First-principles data

Measurements on PtTe (R-3m) find a highest zone-centre phonon of 185.1 cm⁻¹ (film, Raman). According to DFT (r2SCAN), PtTe (R3m) (remark: without LO-TO splitting) has a highest zone-center phonon frequency of 193 cm⁻¹.
According to r2SCAN+D3(BJ), rhombohedral HfTi₂S₆ (R3̄) has a lowest optical phonon at the zone centre (negative if imaginary) of 71.65 cm⁻¹.
At the PET-OMAD-S (machine-learned potential) level, orthorhombic Mo₂Ru₂CoIrSi₆ (Fmm2) (strained +2.4% in shear between [010] and [001]) (remark: without LO-TO splitting) shows a highest zone-center phonon frequency of 379 cm⁻¹.
At the DFT-PBEsol level, trigonal TiPdB (P3̄m1) (remark: without LO-TO splitting) shows a highest zone-center phonon frequency of 1025 cm⁻¹.
At the DFT-PBEsol level, tetragonal ZrTaNb₂Ge₂ (P4mm) shows a volume of 17.4 Å³ per atom.
According to DFT (r2SCAN), pyrochlore Lu2V2O7 (Fd-3m) (-2.4% uniaxial strain along [110]) has a density of 7.790 g/cm³, a mean distance to the nearest neighbour of 1.973 Å, a shortest distance from V to its first shell of neighbours of 1.890 Å, a longest distance from V to its first shell of neighbours of 1.951 Å and a mean transverse strain of 0.780 %.
According to DFT (LDA), tetragonal GeNi₃Si₂ (P4mm) (using the PtNi₃Si₂ cell parameters) has a density of states within about 0.2 eV of the Fermi level of 0.439 states/eV per atom.
When unstrained CuAlS2 (chalcopyrite, I-42d) is measured, the refractive index is 2.4. At the DFT-PBEsol level, hexagonal CuAlS₂ (P6₃/mmc) (under uniaxial strain of +2.4% in the [112̄0] direction) shows a lowest optical phonon at the zone centre (negative if imaginary) of 22.94 cm⁻¹, a mean electronic relative permittivity of 6.995 and a long-wavelength refractive index (mean over directions) of 2.645.
According to hybrid DFT (HSE06), Pb5Sn3Se8 (R-3m) (on the lattice of Cd5Sn3Se8) has a calculated band gap of 0.00 eV.
At the DFT-PBEsol level, cubic CaMgScIn (F4̄3m) shows an elastic constant C44 of 49.55 GPa, a Poisson's ratio (Hill average) of 0.236, a longitudinal speed of sound in a polycrystal of 4.833 km/s, a transverse speed of sound in a polycrystal of 2.842 km/s and an elastic Debye temperature of 322.8 K.
As measured, GaAl2N3 (alloy, P63mc) has a band gap of 4.87 eV (film, optical transmittance and reflectance). According to r2SCANh, tetragonal GaAl₂N₃ (I4/mmm) (at p = 10 GPa) has a calculated band gap of 4.39 eV.
According to r2SCAN+SOC, orthorhombic V₆Mo₃ZnW₂ (Immm) has a formation energy of -0.07 eV per atom.